DFT results

Formula  Space group  System  experiment  Theory  Remark  Result
In4AsBi3  R3m  -  -  HSE06 hybrid DFT  -  calculated band gap 0.0 eV
LaNiCuGa  R3m  +3% uniaxial strain along [1-100]  -  r2SCAN meta-GGA  -  volume per atom 19 Å³/atom
ilmenite-type ZnSiO3  R-3  -  ZnSiO3 (C2/c): volume 11.05 Å³/atom (diffraction)  HSE06 hybrid DFT  -  volume per atom 9 Å³/atom
AlSc$_{2}$N$_{3}$  Immm  -  -  HSE06 hybrid DFT  -  calculated band gap 1.6 eV
SrAl$_{2}$Si$_{2}$O$_{8}$ (strontium aluminosilicate)  P$\bar{3}$  -  -  HSE06 hybrid DFT  -  calculated minimum direct band gap 6.824 eV
PtAlS$_{2}$  R$\bar{3}$m  -  -  DFT (PBEsol)  -  incompressibility 103 GPa
Ir$_{3}$Rh  Cmmm  -  -  r2SCAN+SOC  -  average DOS within approximately ±0.2 eV of the Fermi level 1.010 states/eV per atom; mean magnitude of the group velocity on the Fermi surface 5.809 10⁵ m/s
ZnBe$_{3}$Se$_{4}$  P$\bar{4}$3m  at 5 GPa  -  optB88-vdW  -  calculated band gap 2.7 eV
VTaSi$_{2}$P$_{2}$  P4mm  on the lattice of TaVSi2As2  -  PET-OMat-S (machine-learned potential)  without LO-TO splitting  highest phonon wavenumber at q = 0 (without LO–TO splitting) 410 1/cm
PtIrW$_{2}$  I4/mmm  -  -  DFT (PBEsol)  -  lowest q = 0 optical phonon frequency ν$_{opt}$ (minus sign if imaginary) 104.7 1/cm; phonon resistivity ρ$_{ph}$ perpendicular to c at room temperature 11.82 uOhm cm; phonon-limited electrical resistivity ρ$_{c}$ at room temperature 23.33 uOhm cm; e-ph coupling constant 0.641; electronic mean free path at room temperature 8.403 nm
Sc$_{2}$AgLiSe$_{3}$Te  P1  -  -  PET-MAD-S 1.6 (machine-learned potential)  -  Voigt–Reuss–Hill shear modulus 6.80 GPa; VRH Young's modulus 19.19 GPa; Poisson's ratio (Voigt–Reuss–Hill average) 0.411; longitudinal sound speed in the polycrystalline material 3.296 km s⁻¹; polycrystalline shear wave velocity 1.283 km s⁻¹; elastic Debye temperature θ$_{D}$ 141.6 K
A15 IrNb$_{3}$  -  -  -  AM05  -  average DOS within approximately ±0.2 eV of the Fermi level 0.673 states/eV per atom
BaAg4La  F-43m  -  -  LAK  -  volume per atom 27 Å³/atom
AuZr  P4/nmm  -  -  DFT-LDA  -  formation energy -0.6 eV atom⁻¹
MoW2AlN4  P3m1  -  -  r2SCAN+SOC  -  formation energy -0.5 eV atom⁻¹
Zn$_{2}$Be$_{2}$TeS$_{3}$  Pm  -  -  SevenNet-l3i5+D3(BJ) (machine-learned potential)  -  polycrystalline shear wave velocity 2.845 km s⁻¹; elastic Debye temperature θ$_{D}$ 356.9 K
B19 WIr  Pmma  -0.8% biaxial strain in the (001) plane  unstrained WIr (Pmma): volume 14.78 Å³/atom (diffraction)  PET-OMat-S (machine-learned potential)  -  volume per atom 15 Å³/atom
Sr$_{4}$SbTe$_{2}$Cl  I4/mmm  -  -  SevenNet-0+D3(BJ) (machine-learned potential)  without LO-TO splitting  highest phonon wavenumber at q = 0 (without LO–TO splitting) 134 1/cm
CdMg$_{2}$Te$_{3}$  Cc  -  -  DFT-LDA  -  volume per atom 32 Å³/atom
Al2CO  P-4m2  +2% biaxial strain in the (001) plane  -  RS-DDH  -  calculated band gap 2.5 eV
HfAlScMgN$_{4}$  P2/m  -  -  SCAN  doubtful: it includes the strain energy of another functional's geometry  formation energy -1.7 eV atom⁻¹
ScY$_{3}$O  Pm$\bar{3}$m  -  -  r2SCAN meta-GGA  -  D$_{calc}$ 4.695 g/cc; mean nearest-neighbour distance 2.640 Å; length of lattice vector a 4.875 Å; average Sc-site bond length (12 nearest neighbors) 3.447 Å
AlN (aluminum nitride)  -  -1% uniaxial strain along [0001]  -  r2SCAN meta-GGA  -  average transverse strain 0.200 %
HgLiRbSe$_{2}$  I$\bar{4}$m2  -  -  HSE06 hybrid DFT  -  calculated band gap 1.6 eV